First-principles data

Crystal & Symmetry & Case & measured & Theory & Remark & Result \\
\hline
Zr3AlC & Cmcm & neutral C vacancy, 30-atom cell & - & r²SCAN+SOC & - & DOS within ~0.4 eV of E$_F$ 0.703 states/eV per atom \\
(100)-oriented IrSi$_3$Y surface & I4mm, no. 107 & film thickness 6.2 Å & - & GGA-PBEsol & - & surface energy γ 1.45 J/m^2 \\
Al$_5$Ni$_3$Pt$_2$ & P4/mmm, no. 123 & - & - & BLYP & - & computed band gap E$_g$ 0.00 eV \\
(100)-oriented BiCa$_2$F surface & P4/nmm, no. 129 & film thickness 11.6 Å & - & r²SCAN & - & surface energy γ 0.67 J/m^2 \\
CaPt$_8$Y$_3$ & P3m1, no. 156 & - & - & r²SCAN & - & a-axis length 5.421 Å; length of lattice vector c 8.826 Å \\
thallium gallium diselenide & I4/mcm, no. 140 & - & volume 26.01 Å³/atom (diffraction) & SevenNet-0 (machine-learned potential) & - & volume per atom 27.8 Å³/atom \\
(110)-oriented AgLa$_2$Sr surface & P4mm, no. 99 & film thickness 5.3 Å & - & HSE03 & doubtful & vacuum work function 2.52 eV \\
ThPo2Br2 & C2/m & (001) surface, 6.7 Å film & - & BEEF-vdW & doubtful: it includes the strain energy of another functional's geometry & surface energy γ 0.06 J/m^2 \\
Mg2CdTe3 & Cc & (010) surface, 20.5 Å film & - & DFT-LDA & - & ionisation energy 5.85 eV \\
Mo$_4$SSe$_5$Te$_2$ & P1, no. 1 & neutral Se vacancy (site 5 of 5), 24-atom supercell, referenced to the pure elements & - & optB86b-vdW & doubtful: it includes the strain energy of another functional's geometry & formation enthalpy 3.17 eV \\
CuSn2 & Fm-3m & (111) surface, 7.4 Å film & - & DFT-LDA & doubtful: it includes the strain energy of another functional's geometry & surface energy γ 0.64 J/m^2 \\
PtS$_3$SeTi & P3m1, no. 156 & - & - & HSE06+D3(BJ) & - & computed widest band gap in the vicinity of the Fermi level 0.234 eV; computed energy gap between occupied and unoccupied states 0.234 eV \\
(001)-oriented Ag$_2$Pd surface & Pnma, no. 62 & film thickness 4.5 Å & - & GGA-PBEsol & - & computed band gap E$_g$ 0.00 eV \\
As$_2$Si$_2$TaV & P4mm, no. 99 & neutral As antisite on the Si site, 24-atom supercell, referenced to the pure elements & - & MS-PBEl & doubtful: it includes the strain energy of another functional's geometry & formation enthalpy 0.65 eV \\
M-type lutetium tantalate & - & Au on the Ta site, 1 out of 4 & - & optB88-vdW & - & computed energy gap between occupied and unoccupied states 1.482 eV \\
Al$_3$Ni$_4$Zn & P4/mmm, no. 123 & - & - & SevenNet-0 (machine-learned potential) & - & E$_{form}$ -0.57 eV per atom \\